DFT results

Formula, Symmetry, System, Method, Remark, Result, observed
orthorhombic SrO2, "Cmcm, orthorhombic", "(100) slab, 7.7 Å film", DFT-r2SCAN, -, calculated direct band gap 2.950 eV, -
orthorhombic Zn2MgO3, "Amm2, orthorhombic", "Al_Zn defect (site 3 of 4), 1 in 8", DFT-HSE06, doubtful: it includes the strain energy of another functional's geometry, substitution energy -1.92 eV, -
orthorhombic MoYO3, "Pnma, orthorhombic", "(100) slab, 5.9 Å film", DFT-r2SCAN, not the ground state; doubtful: the cell's symmetry or starting geometry may have kept it from a lower structure, conduction band minimum below the vacuum level 3.43 eV, -
Y3NiIn5, -, "(10-10) film, about 13 Å thick (on the ordered crystal's own axes), with Cd for the outermost In", HISS, -, electronic density of states near the Fermi level (within about 0.2 eV) 0.417 states/eV per atom, -
ScZrRh6, P4/mmm, -, DFT-r2SCAN, -, lattice parameter a 5.532 angstrom; c-axis lattice parameter 3.916 angstrom, -
orthorhombic CuSrO2, "Cmcm, orthorhombic", "In_Sr defect, 1 in 8", BEEF-vdW, doubtful: it includes the strain energy of another functional's geometry, substitution energy 4.01 eV, -
tetragonal Ga3MnBa, "P4/mmm, tetragonal", "Al_Ga defect, 1 in 18", DFT-PBEsol, -, substitution energy 0.33 eV, -
VAl12, Im-3, "(001) surface, 3.8 Å film", DFT-HSE06, -, calculated E_gap 0.00 eV, -
trigonal In2Sc3Mg, "P-3m1, trigonal", -, DFT-r2SCAN, -, cell volume per atom 22.3 Å³/atom, -
tetragonal ScSr2SbO6, "I4/m, tetragonal", "neutral V_Sr defect, 30-atom cell, from the pure elements", DFT-r2SCAN, -, defect formation energy 10.03 eV, -
orthorhombic Mg2TeS, "Cmmm, orthorhombic", -, DFT-HSE06, -, ΔH_f -1.24 eV per atom, -
V2MoFe, P4/mmm, "Co substituting for Fe, 1 in 8", r²SCAN+rVV10, "doubtful: the cells may be in different spin or electronic states, so their differences needn't come from the stated change", electronic density of states near the Fermi level (within about 0.4 eV) 0.667 states/eV per atom; electron spin polarization in an energy window around E_F 13.87 %; net μ_spin per cell 5.662 μB; largest on-site spin moment 2.360 μB, -
tetragonal Ti5Se4, "I4/m, tetragonal", "Li_Ti defect (12-fold site), 4% Li", DFT-PBEsol, -, electronic density of states near the Fermi level (within about 0.4 eV) 0.724 states/eV per atom, -
tetragonal Ag3PdBa2Sb4, "P-4m2, tetragonal", "neutral V_Ba defect, 30-atom cell", DFT-r2SCAN, -, mean outward relaxation of the nearest neighbours around the defect -0.015 angstrom; largest displacement magnitude among host-lattice atoms 0.083 angstrom, -
monoclinic BaSiSe3, "C2/m, monoclinic", "(001) slab, 5.3 Å film", rev-vdW-DF2, doubtful: it includes the strain energy of another functional's geometry, surface energy σ 0.24 J/m², -
monoclinic Ag3ScP2O8, "C2/m, monoclinic", -, DFT-PBEsol, -, electron effective mass 0.60 m0, -
triclinic Ru7Ba2O18, "P-1, triclinic", -, DFT-PBEsol, -, electronic density of states near the Fermi level (within about 0.4 eV) 0.628 states/eV per atom; largest on-site spin moment 0.000 μB; electron spin polarization in an energy window around E_F -1.17 %, -
orthorhombic BiNa2Rb, "Pmmn, orthorhombic", "(010) slab, 10.8 Å film", HISS, -, conduction band minimum below the vacuum level 2.30 eV, -
Ga4N3P, Pmn21, "neutral Ga vacancy (site 3 of 3), 32-atom cell", DSH, -, calculated HOMO-LUMO gap 1.470 eV; net μ_spin per cell 3 μB; largest on-site spin moment 0.678 μB, -
tetragonal Al4Ni2CoIr, "I4mm, tetragonal", "(100) slab, 4.0 Å film", PET-OMat-S (machine-learned potential), -, surface energy σ 1.81 J/m², -
trigonal AlIn2As3, "P-3m1, trigonal", "(10-10) slab, 16.9 Å film", DFT-r2SCAN, -, electronic density of states near the Fermi level (within about 0.2 eV) 0.350 states/eV per atom, -
hexagonal V4N2PAs, "P-6m2, hexagonal", "(11-20) slab, 7.5 Å film", DFT-PBEsol, -, electronic density of states near the Fermi level (within about 0.2 eV) 0.748 states/eV per atom, -
TiSe2, -, "(001) film, about 8 Å thick", DFT-PBEsol, -, lattice parameter a 7.103 angstrom; unit-cell parameter b 7.103 angstrom; average nearest-neighbor distance 2.456 angstrom; thickness between the outermost atoms 5.451 angstrom, -
monoclinic ZnTiSc2N, "P2/m, monoclinic", "Ga_Zn defect, 1 in 6", DFT-r2SCAN, -, substitution energy -0.88 eV, -
monoclinic V3WTa2C6, "C2/m, monoclinic", -, DFT-PBEsol, -, electronic density of states near the Fermi level (within about 0.4 eV) 0.463 states/eV per atom, -
double perovskite InSr2SbO6, -, "S_O defect (site 3 of 3), 1 in 24", DD-r²SCANH, -, calculated largest eigenvalue gap in the neighborhood of the Fermi level 4.104 eV; calculated HOMO-LUMO gap 4.104 eV, "undoped InSr2SbO6 (P21/c): band gap = 4.2 eV (powder, diffuse reflectance)"
trigonal ZrTaCSn, "P-3m1, trigonal", -, PET-OMAD-S (machine-learned potential), -, ΔH_f -0.68 eV per atom, -
AgBi2S3F, P21/m, "(010) surface, 9.8 Å film", HSEsol+SOC, -, calculated direct band gap 1.558 eV, -
TiVSi4, C2/m, "(001) surface, 14.2 Å film", DFT-r2SCAN, -, calculated E_gap 0.00 eV, -
hexagonal GaSc4GeC2, "P-6m2, hexagonal", -, r²SCAN+SOC, -, electronic density of states near the Fermi level (within about 0.2 eV) 0.316 states/eV per atom, -
HfTi7Ta4Fe4, C2/m, -, MACE-MPA-0 (machine-learned potential), -, bulk modulus K 159 GPa, -
rhombohedral TiMgF6, "R-3, rhombohedral", "Ga_Ti defect, 1 in 4", DFT-r2SCAN, -, calculated largest eigenvalue gap in the neighborhood of the Fermi level 5.022 eV; calculated HOMO-LUMO gap 0.000 eV, -